DFT results

Crystal  Space group  System  Method  Remark  Result  experiment
hcp Tm  P63/mmc  -3% uniaxial strain along [11-20], other dimensions held  GGA-PBEsol  -  DOS near E_F (about ±0.2 eV) 8.575 states/eV per atom; ⟨v_F⟩ 0.456 10⁵ m/s; spin polarization near E_F -89.11 %; maximum local spin moment 1.207 μ_B; uniaxial stress (tension positive) -1.482 GPa  unstrained Tm (hexagonal, P63/mmc): ordered moment = 7 μB (for Tm, neutron diffraction)
Sc2F3Cl3  P-6m2  keeping the Lu2F3Cl3 lattice  BLYP  -  electron effective mass m* 1.62 m_0  -
TiNbN2  P-6m2  -  GGA-PBE  -  formation energy per atom -1.28 eV atom⁻¹  -
ordered Ga1.5Al0.5BN3  Cm  -  MACE-MPA-0 (machine-learned potential)  -  volume per atom 9.5 A^3/atom  -
8H-SiC  -  [11-20] axis strained uniaxially by +1.5%  GFN1-xTB (tight binding)  -  volume per atom 11.4 A^3/atom  unstrained SiC (8-layer polytype, P63mc): volume = 10.34 Å³/atom (diffraction)
ordered Ga1.5Al0.5O3  Cm  [100] axis strained by +3.6%, remaining dimensions unchanged  GGA-PBE  -  electron effective mass m* 0.27 m_0  -
ScGaAl2N4  Pm  +0.8% biaxial strain in the (001) plane  GGA-PBE  -  lattice parameter a 5.242 Å; lattice parameter b 3.270 Å; c-axis lattice parameter 5.599 Å; density 3.888 g/cc; mean distance to the closest neighbouring atom 1.936 Å; minimum first-shell distance around Sc 2.036 Å  -
ordered In0.25Al0.75P0.25As0.75  Pm  [001] axis strained by -2.4%, remaining dimensions unchanged  PET-OMat-S (machine-learned potential)  -  strain energy per atom 5.124 meV per atom; uniaxial stress (tension positive) -2.879 GPa  -
Pb4HgSeTe4  R3m  -  GFN1-xTB (tight binding)  -  bulk modulus B 89 GPa  -
AgTlSe2  I-42d  -  PET-OMat-S (machine-learned potential)  without LO-TO splitting  maximum zone-center phonon frequency (no LO-TO splitting) 162 cm⁻¹  -
Ba2CdO3  C2/c  -  MACE-MPA-0 (machine-learned potential)  -  volume per atom 20.3 A^3/atom  -
greenockite (CdS)  -  -  TPSS  -  theoretical min. direct gap 1.409 eV  band gap = 2.42 eV
ZnSiN2  R3m  -  PET-OMat-S (machine-learned potential)  without LO-TO splitting  maximum zone-center phonon frequency (no LO-TO splitting) 984 cm⁻¹  -
SiGe  Pmm2  -1.5% biaxial strain in the (001) plane  Tersoff (force field)  -  volume per atom 20.9 A^3/atom  -
ZnAl2PbO6  P-6m2  -  GGA-PBE  -  theoretical band-gap energy 0.00 eV  -
VMo4Si3  I4/mcm  -  GGA-PBE  -  maximum local spin moment 0.000 μ_B  -